{"compound": "Mg₄CuZnGa₂", "space_group": "R3̄m", "method": "PET-OMat-S (machine-learned potential)", "elastic constant C11 [GPa]": 77.24, "elastic constant C12 [GPa]": 36.73, "elastic constant C13 [GPa]": 24.94, "elastic constant C33 [GPa]": 88.63, "elastic constant C44 [GPa]": 7.72}
{"compound": "P₄Se₂S₃", "space_group": "C2/c", "method": "rev-vdW-DF2", "remark": "doubtful", "optical extinction coefficient at a wavelength of 589 nm": 1.332}
{"compound": "BaAl₂SnO₆", "space_group": "P4/mmm", "method": "LAK", "average DOS within approximately ±0.2 eV of the Fermi level [states/eV per atom]": 0.114}
{"compound": "Ba₂Se₃", "space_group": "P1̄", "method": "r²SCAN", "formation enthalpy [eV/atom]": -1.9}
{"compound": "TaNb₂Ni₂Al₇", "space_group": "Cm", "system": "pressure: 4 GPa", "method": "SevenNet-l3i5 (machine-learned potential)", "V/N [Å³/atom]": 15}
{"compound": "Mg₂HgZnS₄", "space_group": "Cm", "system": "lattice parameters set to Cd₂HgZnS₄ values", "method": "r²SCAN", "remark": "doubtful", "harmonic mean of the directional hole effective masses [mₑ]": 0.436}
{"compound": "RhSeBr", "space_group": "P3m1", "system": "lattice parameters set to RhTeBr values", "method": "DFT-LDA", "elastic constant C33 [GPa]": 0.49, "elastic constant C44 [GPa]": 5.32, "Poisson's ratio from the Hill-averaged bulk and shear moduli": 0.163}
{"compound": "Ga₃PAs₂", "space_group": "P3̄m1", "method": "PET-OMat-S (machine-learned potential)", "V/N [Å³/atom]": 19}
{"compound": "TaP", "space_group": "I41md", "system": "-1.5% biaxial strain in the (100) plane", "method": "SCAN", "theoretical band gap [eV]": 0.0, "measured": "unstrained TaP (I41md): band gap 0 eV (metallic, no gap)"}
{"compound": "Ag₂ZnAlTe₄", "space_group": "C2", "method": "HSE03", "average DOS within approximately ±0.4 eV of the Fermi level [states/eV per atom]": 0.494}
{"compound": "Li₅HF₄", "space_group": "R3̄m", "method": "SG4", "elastic constant C13 [GPa]": 22.25, "elastic constant C33 [GPa]": 139.2, "elastic constant C44 [GPa]": 44.21, "Poisson's ratio from the Hill-averaged bulk and shear moduli": 0.184, "longitudinal wave velocity of the polycrystalline aggregate [km s⁻¹]": 7.466, "polycrystalline transverse sound velocity [km s⁻¹]": 4.646}
{"compound": "SrNb₆O₁₆", "space_group": "Amm2", "method": "MACE-MPA-0 (machine-learned potential)", "formation enthalpy [eV/atom]": -2.8}
{"compound": "CaZnSb₂", "space_group": "I4/mmm", "method": "SG4", "V/N [Å³/atom]": 24}
{"compound": "Nb5Ag2", "space_group": "I4/mmm", "method": "vdW-DF-cx", "average DOS within approximately ±0.2 eV of the Fermi level [states/eV per atom]": 0.874}
{"compound": "Ba₂HgMoO₆", "space_group": "Fm3̄m", "method": "GGA-PBEsol", "lowest zone-center optical phonon frequency (negative if imaginary) [cm^-1]": -139.9, "mean electronic dielectric constant ε∞": 5.936, "long-wavelength index of refraction (isotropic average)": 2.436, "birefringence Δn (ne − no)": 0.000}
{"compound": "rocksalt NaF", "space_group": "Fm3̄m", "system": "-1.6% biaxial strain parallel to (001)", "method": "GGA-PBEsol", "harmonic mean of the directional hole effective masses [mₑ]": 2.287, "energy relative to the unstrained structure [meV per atom]": 3.055, "avg. in-plane stress (+ = tension) [GPa]": -2.112}